First-principles data

A film with its surfaces parallel to the (110) planes of LaY3In2 (thickness ≈ 9 Å, indexed as {10-10} in the underlying hexagonal cell, Pb substituted for the outermost In) was studied in r²SCAN, where its work function φ equals 3.39 eV.

Within r²SCAN+D3(BJ), a neutral S vacancy (site 2 of 2) in Pt3TeS2Se3 (space group Cm) (27-atom cell) is found to have an electronic DOS in a window of about ±0.4 eV centered on the Fermi energy of 0.263 states/eV per atom.

Within r²SCAN, Mn2Rh6B (space group Fm-3m) is found to have a unit-cell parameter a of 7.838 Å, a density of 10.18 g/cm^3, a mean nearest-neighbour distance of 2.196 Å and a minimum interatomic distance of 2.031 Å.

Ge substituting for Ga in Ga2S3 (space group I41md) (1 in 16) was studied in LDA, where its theoretical maximum gap around the Fermi energy equals 1.269 eV and its theoretical energy of the lowest unoccupied state relative to the highest occupied state equals 0.118 eV. Measurements on undoped Ga2S3 (monoclinic, Cc) find a band gap of 3.05 eV (single crystal, 300 K, thermoreflectance).

A (001) film of Ca4LaSe5 (about 15 Å thick ({100} on the underlying cubic axes), with Zn for the outermost Ca) was studied in SG4 (remark: doubtful), where its work function φ equals 5.16 eV.

Within PET-OMAD-S (machine-learned potential), Zr4IrGa (space group I422) (remark: without LO-TO splitting) is found to have a highest Γ-point phonon frequency of 231 cm-1.

NbFeIrAl (space group F-43m) was studied in GGA-PBEsol, where its ΔHf equals -0.51 eV atom⁻¹.

Within MACE-MPA-0 (machine-learned potential), the Mn2Pd6Ag(001) surface (space group C2/m) (film 7.8 angstroms in thickness) (remark: not the ground state) is found to have a surface formation energy of 1.69 J/m^2.

Within HSE, the Ba2Sr2Ca3(001) surface (space group P-1) (film 17.4 angstroms in thickness) is found to have a theoretical VBM–CBM gap of 0.00 eV.

A film with its surfaces parallel to the (110) planes of Cs2CrF6 (t ≈ 13 Å, outermost F atoms replaced with Cl) was studied in r²SCAN (remark: doubtful: the smearing may have much effect on the result), where its net magnetization equals 0.23 Bohr magnetons per atom.

Within MACE-MPA-0 (machine-learned potential), a neutral P-on-Ga antisite (next to 1 N) in Ga2Al2NP3 (space group P3m1) (32-atom cell, from the pure elements) is found to have an energy of formation of 1.16 eV.

Within r²SCAN, a neutral Zn monovacancy in Sc3Cu2Zn3 (space group P-62m) (24-atom supercell, elemental reference states) is found to have an energy of formation of 1.48 eV.

the Cr2As(100) surface (space group P4/nmm) (film 10.5 angstroms in thickness) was studied in r²SCAN, where its work function φ equals 4.12 eV.

The (100) surface of Ta3Mo (space group P21/m) (10.6 Å film) was studied in GGA-PBEsol, where its surface formation energy equals 3.12 J/m^2.

Within AM05, Mn6Co6WGe5 (space group P-62m) (dopants far apart) (remark: doubtful: the cell, or its vacuum, may be too small for this result) is found to have a cell spin magnetic moment of 29.25 μ_B.

A Ga substitutional on Zn (site 2 of 2) in MgRh4Zn2Ge (space group P4/mmm) (1 of 8 replaced) was studied in GGA-PBEsol, where its substitutional energy equals -0.78 eV.

Within SevenNet-0 (machine-learned potential), Rb3BAs2 (space group C2/c) (remark: doubtful: it relaxed to a cell whose proportions differ from the given one's by over 8%) is found to have a ΔHf of -0.36 eV atom⁻¹.

The (100) surface of Ba2CuO3 (space group Immm) (5.6 Å film) was studied in MACE-MPA-0 (machine-learned potential), where its surface formation energy equals 1.20 J/m^2.

A neutral Ir vacancy in Ba3Ir4In4 (space group I-42m) (33-atom cell, from the pure elements) was studied in r²SCAN, where its energy of formation equals 0.91 eV.

Within GGA-PBEsol, the Sr5Zn2(100) surface (space group C2/c) (film 9.1 angstroms in thickness) is found to have an electronic DOS in a window of about ±0.2 eV centered on the Fermi energy of 1.305 states/eV per atom.

Se substituting for O (site 2 of 3) in BaSrPtO3 (space group C2/m) (1 in 18) was studied in r²SCAN+D3(BJ)-ATM, where its substitutional energy equals 2.71 eV.

Within GGA-PBEsol, Se substituting for Te (site 1 of 2) in Y6PtTe3S2 (space group C2/m) (1 in 12) is found to have a substitutional energy of -0.81 eV.

Within GGA-PBEsol, La2ZnGa2 (space group C2/m) is found to have an electronic DOS in a window of about ±0.2 eV centered on the Fermi energy of 0.689 states/eV per atom, a Voigt–Reuss–Hill shear modulus of 28.84 GPa, an E_Hill of 74.47 GPa, a ν (Hill average) of 0.291, a longitudinal acoustic velocity (polycrystalline average) of 3.788 km s⁻¹ and a shear sound speed (polycrystalline) of 2.056 km s⁻¹.

A neutral Ag-on-Al antisite in Sc4Ag2ZnAl (space group R-3m) (32-atom supercell, elemental reference states) was studied in LDA (remark: doubtful: it includes the strain energy of another functional's geometry), where its energy of formation equals 0.23 eV.

Within TASK, the (10-10) surface of Ca3N2 (space group R-3c) (7.1 Å film) is found to have a conduction band minimum below the vacuum level of 0.77 eV.

Within r²SCAN, the In3Al2P2As3(100) surface (space group Imm2) (film 8.2 angstroms in thickness) is found to have an IP of 5.38 eV.

Within DD-PBE0, a neutral As-on-P antisite in B4PAsSb2 (space group I-42m) (40 atoms per supercell) is found to have a theoretical maximum gap around the Fermi energy of 1.174 eV and a theoretical energy of the lowest unoccupied state relative to the highest occupied state of 1.174 eV.

The (110) surface of RhNiZn2 (space group Fm-3m) (6.2 Å film) was studied in LDA, where its theoretical VBM–CBM gap equals 0.00 eV.

Cd3Hg5O8 (space group P1) was studied in r²SCAN+D3(BJ), where its density equals 10.43 g/cm^3, its mean nearest-neighbour distance equals 2.121 Å, its unit-cell parameter a equals 6.107 Å, its unit-cell edge length b equals 6.145 Å, its lattice constant c equals 6.764 Å and its mean interatomic distance between mercury and its 2 nearest neighbouring atoms equals 2.115 Å.

Within LAK, CrTiHfN3 (space group P3m1) (remark: not the ground state) is found to have an electronic DOS in a window of about ±0.4 eV centered on the Fermi energy of 0.311 states/eV per atom, a spin polarisation of the electronic states near the Fermi level of -7.62 % and a maximum spin magnetic moment on a single atom of 2.617 μ_B.

Within PBEsol+SOC, the CrCoB(110) surface (space group Fmmm) (film 3.5 angstroms in thickness) (remark: doubtful: it includes the strain energy of another functional's geometry) is found to have a surface formation energy of 3.36 J/m^2.

Within GGA-PBEsol, Sr6AlGa3As8 (space group P1) is found to have a ΔHf of -0.89 eV atom⁻¹.